DFT results

Crystal, Symmetry, Case, expt., Method, Volume [Å3/atom]
hcp Ru, P6₃/mmc, at 3 GPa, Ru (P63/mmc) at ambient pressure: volume 13.57 Å³/atom (diffraction), LDA, 13